Calculated properties

Ge2Pb5C5 (space group P3m1)
functional: r2SCAN meta-GGA
remark: doubtful: it includes the strain energy of another functional's geometry
ΔE_f: 1.40 eV per atom

Sn2SSe3, sheet
functional: BLYP
E_vac − E_VBM: 5.89 eV

RbAgO (space group I4/mmm), -1.5% biaxial strain parallel to (100)
functional: r2SCAN meta-GGA
remark: doubtful
m_h* (harmonic average over directions): 4.152 m_0

Mn2NiAuPb2 (space group R3m)
functional: PET-OMat-S (machine-learned potential)
remark: without LO-TO splitting
maximum zone-center phonon frequency (no LO-TO splitting): 205 cm^-1

Na2ZnHfO4 (space group C2/m)
functional: DFT (PBE)
V/N: 12.0 A^3/atom

In4B4As3Sb5 (space group Pmm2), +1.5% strain along [100], no Poisson relaxation
functional: r2SCAN meta-GGA
electronic DOS in a window of about ±0.4 eV centered on the Fermi energy: 0.145 states/eV per atom
energy difference ΔE with respect to the unstrained lattice: 1.546 meV/atom
uniaxial stress (tension positive): 1.457 GPa

KMnP2S7 (space group C2)
functional: PET-OMat-S (machine-learned potential)
frequency of the lowest Γ-point optical mode (negative values denote imaginary frequencies): 20.03 cm^-1

Mo2S3Se (space group P-6m2), P-6m2 order with 15% unlike pairs
functional: r2SCAN meta-GGA
remark: doubtful: it includes the strain energy of another functional's geometry
total energy with respect to the P3m1-ordered phase: 2.176 meV/atom

hexagonal close-packed nickel
functional: DFT-LDA
V/N: 10.1 A^3/atom
measured: Ni (Fm-3m): volume 10.94 Å³/atom (293 K, diffraction)

CuPt-type PtAg
functional: DFT (PBEsol)
theoretical density: 16.14 g/cc
⟨d_NN⟩: 2.776 Å
lattice parameter a: 2.776 Å
cell parameter along the c axis: 14.02 Å
shortest Pt–X distance (X any atom): 2.776 Å

In3GaN4 (space group Amm2)
functional: DFT (PBE)
calculated band gap E_g: 0.00 eV

Ga6Al2SbAs7 (space group P3m1)
functional: r2SCAN meta-GGA
remark: doubtful: it includes the strain energy of another functional's geometry
ΔE_f: -0.44 eV per atom